Simulation summary

PBEsol run on TiWCN (P4/mmm) finished: resistivity times mean free path, ρλ (along c) = 4.915 10⁻¹⁶ Ω m²
r2SCAN run on rutile IrO₂, -0.75% equibiaxial strain in (100) finished: density of states within about 0.2 eV of the Fermi level = 0.472 states/eV per atom, Drude plasma energy (mean over directions) = 3.936 eV, resistivity times mean free path, ρλ (mean over directions) = 11.88 10⁻¹⁶ Ω m², energy relative to the unstrained cell = 1.311 meV/atom, mean in-plane stress, positive in tension = -2.662 GPa
PBEsol run on Zn₄Te₃S (P4̄3m) finished: bulk modulus = 56 GPa
BLYP run on CaCN2 (R-3m) finished: computed smallest direct gap = 4.346 eV
PBEsol run on LiPd2Sn (Fm-3m) finished: density = 9.191 g/cm³, mean distance to the nearest neighbour = 2.708 Å, lattice constant a = 6.254 Å, mean distance from the Li site to its 8 nearest neighbours = 2.708 Å [experimental value: a = 6.264 Å (Heusler L21, 300 K, powder XRD)]
PBE run on NaAgBr₂ (P4/mmm) finished: volume = 25.9 Å³ per atom
TPSS run on MgAl2O4 spinel (Fd-3m) finished: mean electron effective mass = 0.37 electron masses
LDA run on B2 ZrRu finished: bulk modulus = 209 GPa
r2SCAN run on LaAl₂Sb₂ (P3̄m1), lattice fixed to that of LaAl₂Ge₂ finished: density of states within about 0.2 eV of the Fermi level = 0.561 states/eV per atom, Drude plasma energy (mean over directions) = 5.222 eV, Drude plasma energy (in the basal plane) = 5.513 eV, Drude plasma energy (along c) = 4.584 eV, resistivity times mean free path, ρλ (mean over directions) = 12.93 10⁻¹⁶ Ω m², resistivity times mean free path, ρλ (in the basal plane) = 11.72 10⁻¹⁶ Ω m²
r²SCAN+rVV10 run on Sr₂PbO₃ (Immm) finished: density of states within about 0.2 eV of the Fermi level = 0.133 states/eV per atom
PBE run on Li₂PdO₂ (Immm), under uniaxial strain of -0.75% in the [010] direction (remark: doubtful) finished: hole mass (harmonic mean over directions) = 2.401 m_e
PBEsol run on Ga2AlN3 (P3m1), +3% biaxial strain in the (0001) plane, other dimensions held finished: hole mass (harmonic mean over directions) = 0.448 m_e, energy relative to the unstrained cell = 27.72 meV/atom, mean in-plane stress, positive in tension = 12.99 GPa
PET-MAD-S 1.6 (machine-learned potential) run on alpha-MoB₂ (P6/mmm) finished: shear modulus (Hill average) = 142.4 GPa, Young's modulus (Hill average) = 350.9 GPa, elastic constant C11 = 463.4 GPa, elastic constant C12 = 88.84 GPa, elastic constant C13 = 153.2 GPa, elastic constant C33 = 279.8 GPa [experimental value: MoB2 (phase not stated): Young's modulus = 569 GPa]
Stillinger-Weber (force field) run on zinc-blende CdTe, -1.5% equibiaxial strain in (110) finished: energy relative to the unstrained cell = 2.705 meV/atom, mean in-plane stress, positive in tension = -0.847 GPa
GFN1-xTB (tight binding) run on CuBr (P63mc) finished: hole mass (harmonic mean over directions) = 2.302 m_e [experimental value: CuBr (F-43m): hole mass = 1.4 m_e]
optB88-vdW run on AuCu3-type LaPd₃ finished: computed band gap = 0.00 eV [experimental value: band gap = 0 eV (a metal, no gap)]